We ran PET-OMat-S (machine-learned potential) on Ni on the Pd site in cubic ErPdCu4 (space group F-43m, no. 216) (1-in-4 replacement) and found that its substitution energy is 1.15 eV. We ran DFT-PBEsol on a (100)-oriented triclinic LiCl2 surface (space group P-1, no. 2) (film 17.5 angstroms in thickness) and found that its ionization potential is 6.95 eV. We ran DFT (LDA) on a (100)-oriented tetragonal SrAg2Al2 surface (space group I4/mmm, no. 139) (film 6.5 angstroms in thickness) and found that its work function is 3.61 eV. We ran SCAN on Ir on the Co site (site 1 of 7) in trigonal Rh5Co7 (space group P3m1, no. 156) (dopant: Ir, 14.3%) and found that its density of states within about 0.4 eV of the Fermi level is 0.992 states/eV per atom, its spin polarisation near the Fermi level is -23.91 %, its net spin moment of the cell is 13.91 μB and its largest spin moment on one atom is 2.146 μB. We ran B3PW91 on triclinic In3Ga3NP4As (space group P1, no. 1) and found that its calculated band gap is 1.48 eV. When a (11-20)-oriented rhombohedral ZnO surface (space group R3m, no. 160) (film 4.8 angstroms in thickness) is calculated with r2SCAN+D3(BJ)-ATM, the electron affinity is 4.09 eV. Measurements on ZnO (P63mc) find an electron affinity of 4.38 eV ((11-20) face). When In substituting for Ga (site 1 of 2) in Ga2AlAs3 (space group C2221) (1 in 8) is calculated with DFT-r2SCAN, the substitution energy is 0.28 eV. When a (010)-oriented monoclinic Cu2TeSe3 surface (space group Cc, no. 9) (film 5.7 angstroms in thickness) is calculated with TM, the ionization potential is 4.80 eV. When Ti3GaC (space group P4/mbm) is calculated with DFT-r2SCAN, the calculated band gap is 0.00 eV. When monoclinic HgSe (space group C2, no. 5) is calculated with PET-OMat-S+D3(BJ) (machine-learned potential), the volume is 25.9 Å³ per atom. In experiments on HgSe (F-43m), the volume is 28.07 Å³/atom (diffraction). We ran HSE12 on a sheet of Sc2CF2 (space group R-3m) (3 layers) and found that its calculated smallest direct gap is 2.726 eV. We ran DFT (LDA) on a (010)-oriented orthorhombic WMoGe4 surface (space group Cmmm, no. 65) (film 16.4 angstroms in thickness) and found that its density of states within about 0.2 eV of the Fermi level is 0.601 states/eV per atom.